{"formula": "C14 zirconium dialuminide", "sg": "P63/mmc, no. 194", "xc": "vdW-DF2", "formation energy [eV/atom]": -0.52, "measured": "formation enthalpy = -162 kJ/mol, or -0.5597 eV/atom (Knudsen effusion)"}
{"formula": "cubanite (CuFe2S3)", "sg": "Pnma", "xc": "LDA", "remark": "it relaxed far from the starting structure", "isotropic shear modulus [GPa]": 35.1, "isotropic Young's modulus [GPa]": 95.4, "isotropic Poisson's ratio": 0.359, "elastic constant C11 [GPa]": 188, "elastic constant C12 [GPa]": 64.5, "elastic constant C13 [GPa]": 84.9}
{"formula": "AlB2-type MnB2", "sg": "P6/mmm", "xc": "revPBE", "remark": "in its own antiferromagnetic order", "net magnetic moment [μB/atom]": 0.00, "measured": "saturation moment per atom = 0.0833 μB (AlB2 type, bulk magnetic measurements)"}
{"formula": "chromium(III) sulfate", "sg": "R-3, no. 148", "xc": "MS2", "spin moment of Cr [μB]": 2.38}
{"formula": "GdFeO3", "sg": "Pnma", "xc": "r2SCAN+U", "volume [Å³/atom]": 11.5, "measured": "volume = 11.50 Å³/atom (diffraction)"}
{"formula": "magnesium oxide", "xc": "HSEsol", "electronic permittivity": 2.97, "measured": "electronic permittivity = 2.95 (rocksalt, single crystal, 295 K, infrared reflectance)"}
{"formula": "B2 CuSc", "xc": "rVV10", "lattice constant a [Å]": 3.261, "measured": "a = 3.257 Å (experimental lattice constant quoted from earlier work)"}
{"formula": "cadmium tetraphosphide", "sg": "P21/c, no. 14", "xc": "PBE+D3", "lattice constant a [Å]": 5.228, "lattice constant b [Å]": 5.112, "lattice constant c [Å]": 7.601, "cell angle β [degrees]": 99.37, "measured": "a = 5.27, b = 5.19, c = 7.66 Å (X-ray diffraction, on the paper's own axes)"}
{"formula": "AlB2-type tantalum diboride", "sg": "P6/mmm, no. 191", "xc": "HSE06+D3", "formation energy [eV/atom]": -0.81, "measured": "formation enthalpy = -52 kcal/mol (AlB2 type, 298 K)"}
{"formula": "NaCl-type ytterbium telluride", "xc": "HSEsol", "isotropic shear modulus [GPa]": 28.7, "isotropic Young's modulus [GPa]": 70.1, "isotropic Poisson's ratio": 0.218, "elastic constant C11 [GPa]": 104, "elastic constant C12 [GPa]": 10.2, "elastic constant C13 [GPa]": 10.2}
{"formula": "γ-Ni31Si12", "xc": "LAK", "net magnetic moment [μB/atom]": 0.00}
{"formula": "Sr2Si5N8", "sg": "Pmn21", "xc": "r2SCAN0", "calculated band gap [eV]": 5.53, "measured": "optical gap = 4.4 eV (approximate, reflection spectrum)"}
{"formula": "chalcopyrite copper iron sulfide", "xc": "OFR2", "formation energy [eV/atom]": -0.41, "measured": "formation enthalpy = -194.9 kJ/mol (chalcopyrite, 298.15 K)"}
{"formula": "rhombohedral bismuth", "sg": "R-3m, no. 166", "xc": "vdW-DF3-opt2", "volume [Å³/atom]": 35.6, "measured": "volume = 35.38 Å³/atom (diffraction)"}
{"formula": "cubic boron arsenide", "sg": "F-43m, no. 216", "xc": "r2SCAN+rVV10", "isotropic shear modulus [GPa]": 138, "isotropic Young's modulus [GPa]": 313, "isotropic Poisson's ratio": 0.137, "elastic constant C11 [GPa]": 292, "elastic constant C12 [GPa]": 69.4, "elastic constant C13 [GPa]": 69.4, "measured": "shear modulus = 128 GPa (zinc blende, single crystal, from measured elastic constants), Young's modulus = 388 GPa (cubic, single crystal), Poisson's ratio = 0.22 (cubic), C11 = 285 GPa (zinc blende, single crystal, surface acoustic waves and picosecond ultrasonics), C12 = 79.5 GPa (zinc blende, single crystal, from C11 and literature bulk modulus)"}
{"formula": "CrB-type yttrium monosilicide", "sg": "Cmcm, no. 63", "xc": "PBE", "formation energy [eV/atom]": -0.86, "measured": "formation enthalpy = -135 kJ/mol (298 K)"}
{"formula": "gamma-copper(I) bromide", "sg": "F-43m, no. 216", "xc": "BEEF-vdW", "volume [Å³/atom]": 24.5, "measured": "volume = 23.03 Å³/atom (diffraction)"}
{"formula": "delta-titanium hydride", "sg": "Fm-3m, no. 225", "xc": "vdW-DF3-opt2", "lattice constant a [Å]": 4.398, "measured": "a = 4.453 Å (powder, 295 K, X-ray diffraction)"}
{"formula": "hcp cadmium", "xc": "PBE0, Reuss's bound, as under hydrostatic pressure", "bulk modulus [GPa]": 48, "measured": "bulk modulus = 46.7 GPa (hcp)"}
{"formula": "Al2SiO6H2", "sg": "Pnma, no. 62", "xc": "SCAN", "calculated least direct gap [eV]": 6.36}
{"formula": "Ba5(BO3)3F", "sg": "Pnma", "case": "on the r2SCAN structure", "xc": "G₀W₀@r2SCAN, plus r2SCAN's shift by spin-orbit coupling", "calculated least direct gap [eV]": 6.62, "measured": "optical gap = 5.42 eV (orthorhombic, Sr5(BO3)3F type, single crystal, 80 K, optical absorption)"}
{"formula": "alpha-GeSe", "sg": "Pnma", "xc": "HSEsol", "static dielectric constant": 23.0}
{"formula": "half-Heusler CoZrSb", "sg": "F-43m, no. 216", "xc": "vdW-DF3-opt2", "calculated band gap [eV]": 1.06}
{"formula": "ilmenite NiTiO3", "sg": "R-3", "xc": "RPBE", "spin moment of Ni [μB]": 1.53, "measured": "ordered moment = 2.25 μB (for Ni)"}